Computed values

At the HSE06 level, Mg2In3GaO8 [R-3m, rhombohedral] ((11-20) in-plane biaxial strain of -2.4%) shows a calculated band gap of 3.76 eV.

At the HSE06 level, InGaS2Se [Cm, monoclinic] ((001) in-plane biaxial strain of +1.5%) shows a calculated band gap of 1.36 eV.

At the HSE06 level, TaIrSi [F-43m, cubic] (-2.25% equibiaxial strain in (001), other strain components zero) shows a calculated band gap of 1.12 eV.

At the HISS level, Ca2SF2 [P-3m1, trigonal] shows a calculated band gap of 5.25 eV.

According to LDA, GaB3As2PSb [Cm, monoclinic] has a calculated band gap of 0.19 eV.

According to PBEsol, LaCuSe2 [R-3m, rhombohedral] has a calculated band gap of 1.88 eV.

At the HSE06 level, Ta2Mo3C2N3 [P-6m2, hexagonal] shows a calculated band gap of 0.00 eV.

According to rev-vdW-DF2, HfSnTe4 [P-1, triclinic] has a calculated band gap of 0.00 eV.

According to HSE06, TiNbAl [P63/mmc, hexagonal] (sheared by +2.4% between the [11-20] and [1-100] axes) has a calculated band gap of 0.00 eV.

At the HSE06 level, AlZn2SbSO5 [P1, triclinic] shows a calculated band gap of 2.41 eV.

According to r2SCAN, Zr4AuGe [I422, tetragonal] has a calculated band gap of 0.00 eV.

Experimentally, LiZnAs (F-43m) has a band gap of 1.51 eV (300 K, optical absorption edge). According to HSE06, LiZnAs [P63mc] has a calculated band gap of 1.39 eV.

At the HSE06 level, B2 BaTe (1.5 GPa) shows a calculated band gap of 1.39 eV.

Experiment gives LiGaO2 (orthorhombic, Pna21) a band gap of 5.6 eV. At the RS-DDH level, alpha-LiGaO2 shows a calculated band gap of 6.90 eV.

At the WC level, Al3BN2P2 [P-4m2, tetragonal] ((001) in-plane biaxial strain of +2.4%) shows a calculated band gap of 0.65 eV.

According to HSE12, ZnGa2PbN4 [Pmm2] has a calculated band gap of 0.75 eV.

At the HSE12s level, InGa3P3Bi [R3m] shows a calculated band gap of 0.00 eV.

According to PBEsol, V4CN [P-3m1, trigonal] has a calculated band gap of 0.00 eV.

According to AM05, Ti3RuZnCd [I4/mmm, tetragonal] has a calculated band gap of 0.00 eV.

At the PBEsol+D3(BJ) level, monoclinic BaCO3 shows a calculated band gap of 4.38 eV.

According to HSE06, ScCoIr2B2 [Cccm, orthorhombic] ((010) in-plane biaxial strain of -1%) has a calculated band gap of 0.00 eV.

According to HSE03, MnFe2Pt3 [P4/mmm, tetragonal] (remark: not the ground state) has a calculated band gap of 0.00 eV.

According to HSE06, BeCuAgSnTe4 [I-4, tetragonal] has a calculated band gap of 0.82 eV.

At the HSE06 level, CsRbLi2I4 [Imm2, orthorhombic] (+2% equibiaxial strain in (100), other strain components zero) shows a calculated band gap of 4.56 eV.